DFT results

- SrCo2Ge2 (space group I4/mmm): LDA density of states within about 0.2 eV of the Fermi energy 0.518 states/eV per atom
- Sn1 Sr2 (space group #225): WC compression modulus 27 GPa
- B1 La1 S3 (space group #12): B3LYP+SOC calculated minimum direct energy gap 3.359 eV; vs experiment: B1 La1 S3 (Pna21): band gap = 3.18 eV
- Bi1 Mn4 Rh4 Sb3 (space group #215): mBEEF total magnetic moment per atom 1.3 Bohr magnetons per atom
- Ge1 Si2 Sn1 (space group #160), under biaxial strain of +0.8% in the (0001) plane: r2SCAN-L mean atomic volume 24 Å3/atom
- Ba1 O6 P1 V1 (space group #149): PET-OMAD-S (machine-learned potential) (remark: without LO-TO splitting) highest Γ-point phonon frequency 756 1/cm
- Ag4 Al1 (space group #12), using the Ag4In cell parameters: SCAN density of states within about 0.2 eV of the Fermi energy 0.286 states/eV per atom
- Al1 Au1 Ti1 (space group #71): HSE06 density of states within about 0.2 eV of the Fermi energy 0.625 states/eV per atom
- C2 Ge1 Si1 (space group #115): RPA@r2SCAN SiC–GeC mixing energy (F-43m endmembers as reference) 4.965 meV/atom
- Ca1 Se6 Sn4 Sr1 (space group #12): r²SCAN (remark: doubtful: the cells may differ in a second way, such as a distortion that only some of them made, so their differences needn't come from the stated change) calculated electronic band gap 0.8 eV
- Ni2 Sn1 Zr2 (space group #65), under biaxial strain of +0.75% in the (010) plane: r²SCAN density of states within about 0.2 eV of the Fermi energy 0.595 states/eV per atom, strain energy 1.417 meV/atom, average in-plane normal stress (+ tensile, − compressive) 1.707 GPa
- Cd5Zn (space group P-6m2): r²SCAN density of states within about 0.2 eV of the Fermi energy 0.231 states/eV per atom, direction-averaged ω_p 6.818 eV, in-plane Drude plasma frequency 6.656 eV, c-axis Drude plasma frequency 7.131 eV, bulk resistivity × MFP, directional mean 14.43 10⁻¹⁶ Ω m², resistivity–mean free path product in the basal plane 14.50 10⁻¹⁶ Ω m²